Hf3Ge2 (P4/mbm) (shear strain of +2.25% between the [001] and [110] directions) was studied in HSE03+SOC, where its calculated energy band gap equals 0.0 eV. Experiment gives unstrained Hf3Ge2 (P4/mbm) a band gap of 0 eV (metallic, no gap).
Ca2NbN3 (C2/c) (-2% isotropic strain within the (010) plane) was studied in PBEsol+DMFT, where its calculated energy band gap equals 2.7 eV.
1T-HfSe2 (P-3m1) was studied in GW (G0W0@PBE), where its calculated energy band gap equals 1.3 eV. Measurements on it find a band gap of 1.22 eV (CdI2-type layered hexagonal, single crystal, 300 K, optical absorption).
Within LDA, CrB-type ZrSi (-1% strain applied along the [001] axis) is found to have a calculated energy band gap of 0.0 eV. In the lab, unstrained ZrSi (phase not stated) shows a band gap of 0 eV (metallic, no gap).
FeCo2Rh (Pnma) was studied in HSE06 (remark: doubtful: it relaxed to a cell whose proportions differ from the given one's by over 8%), where its calculated energy band gap equals 0.0 eV.
Pt7Ni (Fm-3m) (-1% uniaxial strain along [111]) was studied in optB86b-vdW, where its calculated energy band gap equals 0.0 eV.
Within HSE06, Lu4AsP3 (Pm-3m) is found to have a calculated energy band gap of 0.0 eV.
Within WC, Li2CdSTe (P3m1) (+4.5% biaxial strain parallel to (0001), zero out-of-plane strain) is found to have a calculated energy band gap of 1.4 eV.
Within WC, HfAlS2 (R-3m) (fixed HfInS2 cell) is found to have a calculated energy band gap of 0.0 eV.
Bi2TeO6 (Aea2) (+1.5% isotropic strain within the (001) plane) was studied in HSE06, where its calculated energy band gap equals 2.7 eV.
Within r²SCAN, Cd2Si2PAs3 (P1) (ordering with P1 symmetry, 58% of pairs unlike) (remark: doubtful: the gap is so narrow that the bands may be crossed or inverted) is found to have a calculated energy band gap of 0.0 eV.
RuPdSi (P4/nmm) was studied in HSE06, where its calculated energy band gap equals 0.0 eV.
Within HISS, LuRu2BP (Cmcm) is found to have a calculated energy band gap of 0.0 eV.
Within HSE06, CdHg3S4 (R3m) (+2.4% strain applied along the [11-20] axis) is found to have a calculated energy band gap of 0.6 eV.
Within r²SCAN+D3(BJ), Bi2SbAsS6Se2 (P1) is found to have a calculated energy band gap of 1.6 eV.
TaRu3 (Pm-3m) was studied in GW (G0W0@PBEsol), where its calculated energy band gap equals 0.0 eV.